With r2SCAN, we obtain for the (031) facet of La$_2$MoO$_6$ in Ccce, orthorhombic a surface energy of 0.8 J m-2.

With r2SCAN+rVV10, we obtain for Nb$_2$S$_5$ in P2$_1$/m, monoclinic a mass density of 4.08 g/cc, an energy above the convex hull of competing phases of 29 meV/atom, a crystal binding energy relative to isolated atoms of 5.18 eV atom⁻¹ and an electronic DOS g(E$_F$) of 0.31 per eV per atom.

With r2SCAN+rVV10, we obtain for Lu2SnO4 in I4/m a mass density of 7.61 g/cc, an energy above the convex hull of competing phases of 137 meV/atom and a crystal binding energy relative to isolated atoms of 6.52 eV atom⁻¹.

With r2SCAN+U, we obtain for TaWO5 in C2/c a G of 106 GPa and a modulus of elasticity of 275 GPa.

Calculations on Ta$_8$Mn$_7$In$_5$ in Pmmm, orthorhombic with r2SCAN yield a theoretical band gap of 0.0 eV.

Calculations on PaPt$_2$Sn in P6$_3$/mmc, hexagonal with LDA yield a bulk modulus B of 184 GPa.

With r2SCAN+rVV10, we obtain for the (051) facet of Na$_4$CdO$_3$ in Imm2, orthorhombic (remark: may be polar) a surface energy of 0.7 J m-2.

Measurements on AlAsO4 (P3121) find a density of 3.25 g/cm³. Calculations on AlAsO4 in Cmmm with SCAN yield a mass density of 5.15 g/cc.

Calculations on Ba3Ge2 in R-3 with r2SCAN (remark: the magnetic order is undecided) yield a maximum atomic magnetic moment μ$_{max}$ of 0.02 μ_B, a saturation magnetisation μ_0M_s of 0.02 T and an absolute spin polarisation at the Fermi level of 1 %.

With r2SCAN+rVV10, we obtain for LaGeNbSe$_5$ in Pnma, orthorhombic an E$_f$ of -1.2 eV atom⁻¹.

Calculations on Ba$_3$CaH$_7$ in Cmcm, orthorhombic with the RPA on the volume (on r2SCAN's orbitals) yield a V$_0$ (RPA) of 20.16 Å3/atom.

With r2SCAN+rVV10, we obtain for the (10-10) surface of CdZnSnSb2Se in P3m1 a surface energy of 0.6 J m-2.

Calculations on Fe$_5$N in P2/m, monoclinic with r2SCAN yield a maximum atomic magnetic moment μ$_{max}$ of 3.13 μ_B, a saturation magnetisation μ_0M_s of 2.38 T, an absolute spin polarisation at the Fermi level of 58 % and an energy change from FM to the most stable non-FM ordering of 23 meV per magnetic atom.

With r2SCAN+U, we obtain for Cu$_3$O$_2$(O$_2$) in P-1, triclinic a magnetic moment of 0.0 Bohr magnetons per atom.

With r2SCAN, we obtain for Sr$_3$MoTe$_5$ in Pma2, orthorhombic a magnetic moment of 0.0 Bohr magnetons per atom.

With r2SCAN, we obtain for Ag3RhHfO5 in Cmcm a mass density of 8.71 g/cc, an energy above the convex hull of competing phases of 167 meV/atom, a crystal binding energy relative to isolated atoms of 4.77 eV atom⁻¹ and an electronic DOS g(E$_F$) of 0.24 per eV per atom.

In experiments on Sn (Fd-3m), the band gap is 0 eV (at an unstated temperature). With r2SCAN, we obtain for Sn (tin) in P6$_1$22, hexagonal (no spin) a theoretical smallest direct band-gap energy E$_g$,dir of 0.99 eV.

With r2SCAN, we obtain for MgNb in R-3m, rhombohedral (remark: the magnetic order is undecided) a magnetic moment of 0.1 Bohr magnetons per atom.

With r2SCAN, we obtain for Cs12BaI14 in R-3 a G of 7 GPa and a modulus of elasticity of 17 GPa.

With r2SCAN, we obtain for PtGa in P6$_3$/mmc, hexagonal an atomic volume of 17 Å3/atom.

With r2SCAN+rVV10, we obtain for Al5As4P in I-4m2 a magnetic moment of 0.0 Bohr magnetons per atom.

With r2SCAN+rVV10, we obtain for InTi$_3$N$_3$ in P4/nmm, tetragonal a magnetic moment of 0.0 Bohr magnetons per atom.

Calculations on ordered Cd$_{0.5}$Zn$_{0.5}$Se in I-42d, tetragonal with r2SCAN yield a G of 21 GPa and a modulus of elasticity of 57 GPa.

With r2SCAN, we obtain for the (0001) facet of TiBe$_3$O in P3, trigonal a surface energy of 1.8 J m-2.

With r2SCAN+U+rVV10, we obtain for Co$_3$O$_2$(TeO$_3$) in P-1, triclinic a saturation magnetisation μ_0M_s of 0.00 T and an energy change from FM to the most stable non-FM ordering of -44 meV per magnetic atom.

With r2SCAN+rVV10, we obtain for GaSiAsO$_5$ in P2$_1$, monoclinic an E$_f$ of -2.2 eV atom⁻¹.

With r2SCAN, we obtain for Nb4Mn8Sn3Ge in Pm-3m a magnetic moment of 1.4 Bohr magnetons per atom.

Calculations on Li$_2$Mn$_3$GeO$_6$ in P-31m, trigonal with r2SCAN+U yield an E$_f$ of -2.0 eV atom⁻¹.

With r2SCAN, we obtain for LiNbO3-type FeScO3 in R3c a maximum altermagnetic spin splitting of 0.13 eV, an average altermagnetic spin splitting of 0.025 eV and an E(lowest non-altermagnetic order) − E(lowest altermagnetic order) of 73.5 meV per magnetic atom.

Calculations on La$_2$TiWS$_6$ in P2$_1$, monoclinic with r2SCAN+rVV10 yield a mass density of 5.87 g/cc, an energy above the convex hull of competing phases of 108 meV/atom and a crystal binding energy relative to isolated atoms of 5.81 eV atom⁻¹.

With r2SCAN+U, we obtain for the (2-21) facet of CuNi$_9$O$_{10}$ in P-1, triclinic a surface energy of 1.1 J m-2.

Calculations on AlBN$_2$ in Pm, monoclinic with r2SCAN yield an atomic volume of 10 Å3/atom.